sodium tin trifluoride (R3c) / PBEsol / least principal strain coefficient in a field along the polar axis: 12.4 pC/N / largest coupling of a shear thickness vibration: 64.7 % / largest transverse coefficient e31,f of a clamped film: 1.15 C/m² / largest harvesting figure e31,f²/ε: 11.3 GPa
La3SnC (Pm-3m) / r²SCAN / net moment: 0.0 μB per atom
Na2TaVO6 (R3) / r²SCAN / energy of formation: -2.6 eV per atom
CsNiI3 (P63/mmc) / HSE06 / computed band gap: 2.6 eV [experiment: optical gap 1.47 eV (powder, diffuse reflectance)]
CsAsF4 (P21) / r²SCAN / density: 3.76 g/cm³ / energy above competing phases: -17 meV/atom / cohesive energy: 3.76 eV/atom
MoSi2-type Zr2Pd / isotropic Eliashberg theory in PBEsol / superconducting temperature by isotropic Eliashberg theory: 0.3 K
K2ReNCl4 (P4mm) / rev-vdW-DF2 / computed band gap: 0.6 eV
PtCuInSn (P3m1) / PBEsol / energy of formation: -0.3 eV per atom
Sc2Zr4TiIr3 (P4/mbm) / r²SCAN / density: 8.79 g/cm³ / cohesive energy: 6.35 eV/atom / states at Fermi level: 0.769 per eV per atom
NaAlSnS4 (I-4) / r2SCAN+rVV10 / mean electron mass: 0.53 electron masses
BePdS2 (P-4m2) / r²SCAN / volume: 17 Å³ per atom
wolframite-type gallium orthotantalate (P2/c) / r²SCAN / density: 8.22 g/cm³ / energy above competing phases: -15 meV/atom / cohesive energy: 6.38 eV/atom
NaI2O4F3 (C2/m) / DD-r2SCANH with spin-orbit coupling / computed band gap: 6.3 eV
TlFeS2 (C2/m) / r²SCAN / energy of formation: -0.6 eV per atom
barium carbodiimide (R-3m) / PBEsol / volume: 16 Å³ per atom
full-Heusler Ru2TiSi / r2SCAN, Reuss's bound at 300 K / Reuss bulk modulus at 300 K by r2SCAN: 258 GPa
CdI2-type zirconium(IV) selenide / r2SCAN+rVV10 / density: 5.38 g/cm³ / energy above competing phases: -127 meV/atom / cohesive energy: 5.36 eV/atom [experiment: density 5.47 g/cm³, cohesive energy 5.09 eV per atom (heats of formation)]
Na3SrB5O10 (P-1) / r²SCAN / electronic permittivity: 2.44
fergusonite lanthanum orthoniobate / r2SCAN, of the electrons alone, at long wavelengths / refractive index: 2.100 / birefringence: 0.092 [experiment: refractive index 2.2 (at 589 nm, greatest principal value)]
CaHg2O2 (C2/m) / r2SCAN+rVV10 / density: 9.00 g/cm³ / cohesive energy: 3.43 eV/atom
KGeI3 (Pnma) / r2SCAN+rVV10 / lowest optical vibration at Γ: 17 cm⁻¹ / highest vibration at Γ, with the longitudinal shift: 176 cm⁻¹ / mean frequency of the polar vibrations: 32 cm⁻¹
Tl17O7Br3 (P63/mmc) / HSE06 / computed least direct gap: 1.35 eV
barium zinc oxide (P3121) / HSE06 with spin-orbit coupling / spin splitting at the conduction edge in HSE06: 0.000 meV / band gap with spin-orbit coupling in HSE06: 3.98 eV / spin splitting at the valence edge in HSE06: 5 meV / Rashba coefficient of the conduction edge in HSE06: 0.00 eV Å / excess of the least direct gap over the band gap with spin-orbit coupling in HSE06: 0.01 eV / valley splitting of the valence edge in HSE06: 0.000 meV
Al3BS6 (Cm) / r²SCAN / energy of formation: -1.0 eV per atom
NbPdPt (Imm2) / PBEsol, quasi-harmonic to first order / mean linear thermal expansion at 300 K by PBEsol: 8.3 10⁻⁶/K / mean linear thermal expansion from 300 to 1000 K by PBEsol: 8.7 10⁻⁶/K / mean Grüneisen parameter at 300 K by PBEsol: 2.30 / thermal pressure coefficient at 300 K by PBEsol: 6.01 MPa/K
Ga5P3Se2S (Pmm2) / the Wannier-Mott model (on r2SCAN's masses and permittivity) / radius of the exciton by the Wannier-Mott model: 28.9 Å / binding energy of the exciton by the Wannier-Mott model: 0.032 eV
ZnBN (R-3m) / r2SCAN+rVV10, for the best-conducting or the mean polarisation / energy of the lowest plasmon for the best-conducting or the mean polarisation: 4.73 eV
Rh3Ge4 (I41/a) / LDA / energy of formation: -0.5 eV per atom
Na24BeTe7F12 (P-43m) / r2SCAN, at 300 K with vibrations / volume at 300 K with vibrations by r2SCAN: 19.39 Å³ per atom
aluminium diboride (P6/mmm) / r²SCAN / lowest optical vibration at Γ: 300 cm⁻¹ / highest vibration at Γ, without the longitudinal shift: 987 cm⁻¹ [experiment: highest zone-centre phonon 980 cm⁻¹ (hexagonal AlB2-type, Raman scattering)]
Ti(SCN)2Cl2 (P-1) / r2SCAN, of the electrons alone / birefringence: 1.080 / refractive index: 2.306
LiPt2Be (P4/mmm) / r²SCAN / resistivity at 300 K: 3 μΩ cm